First-principles data

| crystal | symmetry | method | result | experiment |
|---|---|---|---|---|
| C10H14N2O4 | P-1, no. 2 | DFT-HSE06 | calculated least direct gap 2.18 eV; calculated band gap with spin-orbit coupling 2.10 eV | - |
| Rb2LuSi4O10F | P21/m | DFT-HSE06 | calculated least direct gap 6.75 eV; calculated band gap with spin-orbit coupling 6.44 eV | - |
| ZnRuTaO6 | P42nm, no. 102 | DFT-HSE06 | calculated least direct gap 2.21 eV | - |
| CdSb-type ZnSb | - | DFT-HSE06 | calculated least direct gap 0.94 eV; calculated band gap with spin-orbit coupling 0.60 eV; calculated least direct gap with spin-orbit coupling 0.91 eV | band gap 0.53 eV (orthorhombic Pbca) |
| Ag4RhF7 | F-43m, no. 216 | GW (G₀W₀@r²SCAN) | calculated least direct gap 2.59 eV; quasiparticle weight at valence top 0.69; quasiparticle weight at conduction bottom 0.78; calculated band gap with spin-orbit coupling 2.43 eV; calculated least direct gap with spin-orbit coupling 2.50 eV | - |
| tondiite (Cu3Mg(OH)6Cl2) | - | DFT-HSE06 | calculated least direct gap 3.96 eV | - |
| HgC3NH4Br2 | P-1, no. 2 | r²SCAN+rVV10 | calculated least direct gap 2.91 eV; calculated band gap with spin-orbit coupling 2.81 eV | - |
| CuF2·2H2O | C2/m, no. 12 | r²SCAN+rVV10 | calculated least direct gap 2.01 eV | - |
| CsCu(SO4)2 | P-1 | DFT-HSE06 | calculated least direct gap 2.24 eV; calculated band gap with spin-orbit coupling 2.20 eV | - |
| NaMoP2O7 | P21/c, no. 14 | DFT-HSE06 | calculated least direct gap 4.11 eV | - |
| Na5NbO5 | C2/c | DFT-HSE06 | calculated least direct gap 4.18 eV; calculated band gap with spin-orbit coupling 4.18 eV | - |
| KCu2AsBr6 | R-3 | DFT-HSE06 | calculated least direct gap 3.00 eV; calculated band gap with spin-orbit coupling 2.87 eV | - |